First-principles data

triclinic O₉Pb₂V₃ (P1, triclinic)
functional: r²SCAN+U
atomic volume: 13.6 Å3/atom
lab value: volume = 13.55 Å³/atom (293 K, diffraction)

tetragonal SiTa₄Zn (P4/mcc, tetragonal)
functional: r²SCAN
atomic volume: 16.2 Å3/atom

ZrCuGa2 (Cmcm)
functional: r²SCAN
atomic volume: 15.9 Å3/atom

cubic CuNiPdSb (F-43m, cubic)
functional: r²SCAN
atomic volume: 14.4 Å3/atom